{"formula": "Nd2O2Se", "sg": "P-3m1", "case": "+2% biaxial strain in the (0001) plane", "measured": "unstrained Nd2O2Se (P-3m1): volume = 19.12 Å³/atom (diffraction)", "xc": "PET-OMat-S (machine-learned potential)", "average volume per atom [Å3/atom]": 20.2}
{"formula": "MgGeN2", "sg": "P3m1, #156", "xc": "TPSS", "average volume per atom [Å3/atom]": 12.0}
{"formula": "Ti3Co3GeSi2", "sg": "P-62m, #189", "case": "+2% uniaxial strain along [1-100]", "xc": "MACE-MPA-0 (machine-learned potential)", "average volume per atom [Å3/atom]": 13.4}
{"formula": "HfNiSi2", "sg": "P4/mmm, #123", "xc": "PBE", "average volume per atom [Å3/atom]": 14.4}
{"formula": "SnTaSe4", "sg": "P-3m1", "xc": "PBE+D3(BJ)", "average volume per atom [Å3/atom]": 22.8}
{"formula": "ordered MgS0.5Te0.5", "sg": "P3m1, #156", "xc": "r2SCAN", "average volume per atom [Å3/atom]": 27.7}
{"formula": "FePt2Al", "sg": "P4/mmm, #123", "xc": "PBE", "average volume per atom [Å3/atom]": 14.4}
{"formula": "ordered Sn0.5Si0.5O2", "sg": "C2, #5", "case": "at 4 GPa", "xc": "PBEsol", "average volume per atom [Å3/atom]": 15.1}
{"formula": "Sr2ZrTiO6", "sg": "P4/mcc, #124", "xc": "rigid-ion Morse (force field)", "average volume per atom [Å3/atom]": 13.1}
{"formula": "cuprite (Cu2O)", "measured": "volume = 12.96 Å³/atom (diffraction)", "xc": "PBE+D3(BJ)", "average volume per atom [Å3/atom]": 13.0}
{"formula": "AlGa2P3", "sg": "P3m1, #156", "xc": "PBEsol", "average volume per atom [Å3/atom]": 20.2}
{"formula": "Cs2Au2Br5Cl", "sg": "Fmm2", "xc": "PBE+D3", "average volume per atom [Å3/atom]": 34.5}